Computed values

Fe2Rh3Sn3Ti2Zr in P3m1, #156; DFT-r2SCAN; highest magnetic moment on any atom 2.32 μB; magnetization 0.00 T; magnitude of the spin polarisation of the Fermi-level density of states 0.00 %; energetic preference for ferromagnetism over the lowest-lying alternative ordering -110 meV per magnetic atom
BCo4Gd in P6/mmm, #191; DFT-r2SCAN; highest magnetic moment on any atom 7.23 μB; magnetization 0.40 T; magnitude of the spin polarisation of the Fermi-level density of states 32 %; energetic preference for ferromagnetism over the lowest-lying alternative ordering -49 meV per magnetic atom [observed: saturation moment per atom = 0.56 μB (5 K, spontaneous magnetization)]